Computed values

HSE03 gives LiI (lithium iodide) in P6_3mc (biaxially strained by -0.75% in the (0001) plane) a calculated band gap of 5.30 eV. When LiI (P63mc) is measured, the optical gap is 6.12 eV (film, exciton spectrum).
CHGNet 0.3.0 (machine-learned potential) predicts that Ta2O5 (tantala) in Cmmm (under uniaxial strain of +2% in the [010] direction) has an energy relative to the unstrained cell of 3.300 meV/atom and a uniaxial stress, positive in tension of 3.579 GPa.
r²SCAN predicts that CdSnO3 (cadmium metastannate) in Pnma has an energy relative to the R3m structure of -263.9 meV/atom.
GGA-PBEsol predicts that ordered In0.2Ga0.8As in I-4m2 ((110) biaxial strain, ε∥ = -3%, ε⊥ = 0) has a mean electron mass of 0.04 electron masses.
GGA-PBE gives ordered CoAuIn1.5Al1.5 in Pm (biaxially strained by +2.4% in the (001) plane) a density of states within about 0.2 eV of the Fermi level of 0.333 states/eV per atom, an energy relative to the unstrained cell of 9.170 meV/atom and a mean in-plane stress, positive in tension of 3.474 GPa.
GGA-PBE predicts that NiPtCoFe in Pmmm has a net moment of 1.42 μB per atom. When NiPtCoFe (alloy, Fm-3m) is measured, the saturation moment per atom is 1.452 μB (50 K, isothermal magnetization).
GGA-PBE predicts that fluorite cadmium fluoride (biaxially strained by +2.4% in the (111) plane) has a lattice constant a of 5.525 Å, a density of 5.936 g/cm³, a mean distance to the nearest neighbour of 2.321 Å, a shortest distance from F to its first shell of neighbours of 2.321 Å, a longest distance from F to its first shell of neighbours of 2.416 Å and a strain normal to the (111) plane of -3.072 %. Measurements on unstrained CdF2 (Fm-3m) find a = 5.388 Å and a density of 6.33 g/cm³ (298 K).
HSE06@PBE predicts that cubic cesium lead bromide in Pm-3m has a calculated band gap of 2.11 eV.
PET-MAD-S 1.6 (machine-learned potential) predicts that ordered Sn0.5Si1.5GeC in Pmm2 (remark: doubtful: it relaxed to a cell whose proportions differ from the given one's by over 8%; without LO-TO splitting) has a top optical phonon of 694 cm⁻¹.
GGA-PBEsol gives MnHfSr2O6 in P4/mmm (remark: not the ground state) a net moment of 0.30 μB per atom.
GGA-PBEsol predicts that ordered Mg0.25Zn0.75Cl2 in Immm has a volume of 20.8 Å³ per atom.
r²SCAN predicts that Co2Tl2Si2O7 in Ama2 has a net moment of 0.00 μB per atom.
PBEsol0 predicts that In2Si2O7 in C2/m has a calculated smallest direct gap of 5.135 eV.
GGA-PBEsol predicts that a 2D form of SnS (tin monosulfide) (in the SnSe lattice) has an electron affinity of 3.53 eV.
GGA-PBEsol gives Sr2TiNbO6 in P4/mmm a density of states within about 0.2 eV of the Fermi level of 0.208 states/eV per atom.
GGA-PBE predicts that CdCaF4 in R-3m (biaxially strained by +0.75% in the (10-10) plane) has a volume of 14.0 Å³ per atom.
GGA-PBE gives rutile GeO2 in P42/mnm a lattice constant a of 4.486 Å, a lattice constant c of 2.908 Å, a density of 5.937 g/cm³, a mean distance to the nearest neighbour of 1.901 Å, a shortest distance from Ge to its first shell of neighbours of 1.901 Å and a longest distance from Ge to its first shell of neighbours of 1.948 Å. In the lab, it shows a = 4.407, c = 2.862 Å (powder) and a density of 6.277 g/cm³ (rutile).
revPBE predicts that α-FeSO4 in Cmcm (spins alternating (001) planes) has a net moment of 0.00 μB per atom.
r²SCAN predicts that ReHfS2Se2 in P-6m2 (in the MoReS2Se2 lattice) has a net moment of 0.11 μB per atom.
GGA-PBEsol predicts that a 2D form of ScGeBiS4 (remark: doubtful) has an electron affinity of 5.41 eV.
EAM (force field) predicts that Cu5Co9 in P3m1 has a lowest optical phonon at the zone centre (negative if imaginary) of 27.02 cm⁻¹.
GGA-PBEsol predicts that NiCu2AuSn2 in I4mm has a resistivity times mean free path, ρλ (along c) of 18.14 10⁻¹⁶ Ω m².
GGA-PBE predicts that SnPbSe2 in R-3m has an energy of formation of -0.49 eV per atom.
LDA predicts that pilsenite (Bi4Te3) has an energy of formation of -0.16 eV per atom.
GLLB-SC predicts that SnZr2SrBa2O9 in P3m1 (under 16 GPa) has a calculated band gap of 7.35 eV.
LDA gives NiPtFe in P3m1 (biaxially strained by +2% in the (0001) plane) a density of states within about 0.2 eV of the Fermi level of 0.923 states/eV per atom, a mean Fermi velocity of 3.734 10⁵ m/s, a spin polarisation near the Fermi level of -58.09 %, a largest spin moment on one atom of 2.793 μB, an energy relative to the unstrained cell of 14.58 meV/atom and a mean in-plane stress, positive in tension of 9.081 GPa.
GGA-PBE gives PbBi2Te4 in I-4m2 (remark: without LO-TO splitting) a top optical phonon of 100 cm⁻¹.
GGA-PBE predicts that alpha-HFeO2 ((001) biaxial strain, ε∥ = +1.5%, ε⊥ = 0) (remark: not the ground state) has a largest spin moment on one atom of 3.871 μB and a mean in-plane stress, positive in tension of 0.997 GPa. As measured, HFeO2 (Pnma) has an ordered moment of 3.64 μB (for Fe, at 65 K, by neutron diffraction, on a powder).
GGA-PBE gives AlGa5N5P in P3m1 (biaxially strained by +1.5% in the (0001) plane) a strain normal to the (0001) plane of -0.696 %.
GGA-PBE predicts that Ta3PbC2Ge2 in Cmm2 has a volume of 20.3 Å³ per atom.
PBE+D3(BJ) predicts that SnVSe4 in P-3m1 (under uniaxial strain of -1.5% in the [11-20] direction) has a mean transverse strain of 0.483 %.
PBE+U gives Co3PO7 in R3m a net moment of 0.00 μB per atom.